Simulation summary

crystal  symmetry  functional  result  measured
rhombohedral GeTe  -  r2SCAN  unit-cell edge length a 4.186 Å; c 11.08 Å  a = 4.165, c = 10.67 Å (rhombohedral distorted rocksalt, 309 K, hexagonal setting, neutron powder diffraction)
LaAsTe  Pnma, orthorhombic  r2SCAN  unit-cell edge length a 7.934 Å; b-axis lattice constant 4.199 Å; c 10.40 Å; ρ_calc 6.546 g cm⁻³; average nearest-neighbour interatomic distance 3.008 Å; separation of the closest pair of atoms 2.640 Å  a = 7.835, b = 4.172, c = 10.299 Å (153 K, on the paper's own axes)